DFT results

Within rMS-RPBEl, PdSe2 (Pnnm) is found to have a calculated band gap Eg of 0.00 eV. When PdSe2 (layered pentagonal, Pbca) is measured, the band gap is 0.49 eV (300 K, photoconductor spectral response).